Calculations on Gd2ScO2 [I4/mmm] with DFT-HSE06 yield a largest spin moment on one atom of 6.934 μB.
With DFT-HSE06, we obtain for NaLi2MoO4 [I-4] a largest spin moment on one atom of 0.733 μB and a median energy of the optical transitions of 8.952 eV.
Calculations on RbCoF3 [P4/mmm] (lattice fixed to that of KCoF3) with DFT-HSE06 yield a largest spin moment on one atom of 2.775 μB. When unstrained RbCoF3 (phase not stated) is measured, the ordered moment is 3 μB (for Co, 4.2 K).
Calculations on Na2ScTiS4 [P2/m] with DFT-HSE06 yield a largest spin moment on one atom of 0.868 μB.
With PBEsol+SOC, we obtain for Hf2CoN2 [I4/mmm] (remark: doubtful) a largest spin moment on one atom of 0.230 μB.
Calculations on Cs2NiF4 [I4/mmm] with PBEsol+SOC yield a largest spin moment on one atom of 1.570 μB and a largest orbital moment on one atom, in size of 0.179 μB.
Calculations on a sheet of CuCl2 (-2.4% uniaxial strain in its plane, at right angles to a shortest lattice vector) with DFT-PBEsol yield a largest spin moment on one atom of 0.471 μB, an energy relative to the unstrained cell of 1.065 meV/atom and a uniaxial stress, positive in tension of -0.303 N/m.
With DFT-HSE06, we obtain for Na2VS2F [C2/m] (+3.38% shear strain between [010] and [100]) (remark: doubtful: the result may have an error that comes from the set-up or the analysis) a largest spin moment on one atom of 1.816 μB.
Calculations on CrBO4 [I-4] with r²SCAN+rVV10 yield a largest spin moment on one atom of 1.054 μB.
With DFT-HSE06, we obtain for Hf3Cr2C2N3 [I4mm] a largest spin moment on one atom of 3.026 μB.
Calculations on IrNO2F6 [Cmmm] with MS1 yield a largest spin moment on one atom of 1.308 μB.
With DFT-HSE06, we obtain for Eu2O2Se [P-3m1] (+1.5% uniaxial strain along [11-20]) a largest spin moment on one atom of 5.914 μB.
Calculations on Ti2Si2O7 [C2/m] (+0.75% uniaxial strain along [010]) with DFT-r2SCAN (remark: doubtful: it relaxed to a cell whose proportions differ from the given one's by over 8%) yield a largest spin moment on one atom of 0.904 μB, an energy relative to the unstrained cell of 0.199 meV/atom and a uniaxial stress, positive in tension of 0.926 GPa.
With DFT-r2SCAN, we obtain for namansilite (NaMnSi2O6) (collinear AFM, moments changing sign from one (001) plane to the next) a largest spin moment on one atom of 3.701 μB and an energy relative to the ferromagnetic start of 1.34 meV per Mn atom.
Calculations on TiNiCl6 [P-31m] with DFT-HSE06 yield a largest spin moment on one atom of 1.607 μB.
Calculations on NiWO4 [P2/c] (spins parallel) with HLE16 yield a largest spin moment on one atom of 1.503 μB. In the lab, NiWO4 (P2/c) shows an ordered moment of 2.25 μB (for Ni, by neutron diffraction, on a single crystal).
Calculations on Ca2RuBiO6 [C2/m] with HSE12 yield a largest spin moment on one atom of 2.246 μB.
Calculations on Cs2VF2I4 [I4/mmm] with DFT-HSE06 yield a largest spin moment on one atom of 1.048 μB.
With DFT-HSE06, we obtain for corundum-type V2O3 [R-3c] (+0.5% biaxial strain in the (11-20) plane) a largest spin moment on one atom of 1.897 μB. Experiment gives unstrained V2O3 (R-3c) an ordered moment of 1.2 μB (for V).
With DFT-r2SCAN, we obtain for NiF2 [Pa-3] (lattice fixed to that of PdF2) a largest spin moment on one atom of 1.800 μB. When unstrained NiF2 (rutile with small orthorhombic distortion below TN, P42/mnm) is measured, the ordered moment is 1.96 μB (single crystal, for Ni, 10 K, high-energy nonresonant magnetic x-ray diffraction).
With WC, we obtain for Mn2CoAl [F-43m] (+1.5% (110) biaxial strain) a largest spin moment on one atom of 3.118 μB.
With DFT-HSE06, we obtain for Co4AgRu5 [P4/mmm] (uniaxial strain ∥ [100]: -2%) (remark: doubtful) a largest spin moment on one atom of 2.169 μB.
Calculations on Na2BaMnP2O8 [P-3m1] with revTPSS yield a largest spin moment on one atom of 4.488 μB.
Calculations on CoGa2SSe3 [P1] with DFT-PBEsol (remark: not the ground state) yield a largest spin moment on one atom of 2.042 μB.